Calculated properties

CuCdAlS3 (space group Cm, no. 8) by DFT (r2SCAN) => bulk elastic modulus 76 GPa
As2Te2S (space group R-3m, no. 166) by r2SCAN+rVV10 => density ρ 5.66 g/cm3, energy relative to competing phases 31 meV/atom, cohesive energy (E_coh) 2.88 eV atom⁻¹
MnNi6Al (space group Fm-3m, no. 225) by DFT (r2SCAN) => E_form -0.30 eV atom⁻¹
Ti3SnO (space group Pm-3m, no. 221) by DFT (r2SCAN) => V/N 14.9 Å^3/atom
Li2SnF6 (space group P-31m, no. 162) by derived from the RPA on formation and cohesion (on r2SCAN's orbitals) => RPA formation energy per F atom -4.40 eV
Hf3Mn2Ga6 (space group Pmmn, no. 59) by DFT (r2SCAN) => E_form -0.46 eV atom⁻¹
bunsenite (NiO), double counting: following, bands: r2scan, kelvin: 600 by r2SCAN+DMFT at 600 K with no U on the anions => magnetic-ion PDOS normalized to the total DOS at the poorer DMFT gap edge (0 when the gap is absent or determined by a wide band) 0.00 %
Ag2MgSiTe4 (space group I-42m, no. 121) by DFT (r2SCAN) => ε_elec from r2SCAN 8.00
K2CeTe3O12 (space group R-3m) by AFQMC on the volume (with the RPA's size correction and r2SCAN's curve) => AFQMC bulk modulus 91.4 GPa, V0 (AFQMC) 15.86 Å^3/atom
V6O13 (space group C2/m, no. 12) by r2SCAN+U => shear modulus 73.7 GPa, tensile modulus 194 GPa
Ba3Ru2O7 (space group I4/mmm, no. 139) by DFT (r2SCAN) (remark: the magnetic order is undecided) => largest local moment 1.15 μ_B, magnetic polarization J 0.28 T, abs(P(EF)) 76 %, E(lowest non-FM order) − E(FM) 0.0 meV per magnetic atom
LiCa4B3N6 (space group Im-3m, no. 229), (110) surface plane by DFT (r2SCAN) => E_surf 1.37 J m⁻²
Mg2Ge3O8 (space group C2/m, no. 12) by AFQMC on cohesion (with the RPA's size correction) => auxiliary-field QMC cohesive energy E_coh 5.10 eV atom⁻¹, proportion of the cohesion energy arising from correlation effects 39 %
Zr2Zn2Al (space group Cmmm) by DFT (r2SCAN) => magnetic moment per atom 0.00 Bohr magnetons per atom
(CH6N3)(N3O4) (space group P-1) by r2SCAN+rVV10 => V/N 8.9 Å^3/atom [observed: volume = 9.70 Å³/atom (diffraction)]
Ti3IrO (space group Cmcm, no. 63), (001) surface plane by DFT (r2SCAN) => E_surf 2.33 J m⁻²